Computed values

| Compound | Symmetry | Case | Method | Remark | Result | expt. |
|---|---|---|---|---|---|---|
| Gd2AgZn (110) surface | No. 123 | 5.1 Å slab | BEEF-vdW | - | work function 3.29 eV | - |
| AgCu5 | No. 123 | - | r2SCAN | - | density of states within about 0.4 eV of the Fermi level 0.281 states/eV per atom | - |
| AgGaO2 | No. 122 | - | r2SCAN | - | volume 13.6 Å³ per atom | AgGaO2 (Pna21): volume 13.59 Å³/atom (293 K, diffraction) |
| BaAg2F8 | No. 97 | Cu_Ag, 1 in every 6 substituted | HSE06 | - | calculated widest gap near the Fermi level 3.838 eV; calculated gap between filled and empty levels 3.838 eV | - |
| Cs2MoOF5 | I4mm | - | HSE06 | - | largest spin moment on one atom 0.910 μB | - |
| YLuS3 | No. 63 | - | HSE06 | - | calculated band gap 1.59 eV | - |
| TaMo3Se7Te | No. 156 | P_Te, 1 in every 4 substituted | MS0 | doubtful: it includes the strain energy of another functional's geometry | substitution energy 0.77 eV | - |
| CaFeSn3 | I4mm | (100) surface, 4.7 Å film | PBEsol+DMFT | - | largest lasting moment of a d shell in the paramagnet 1.981 μB; largest instantaneous moment of a d shell 2.365 μB | - |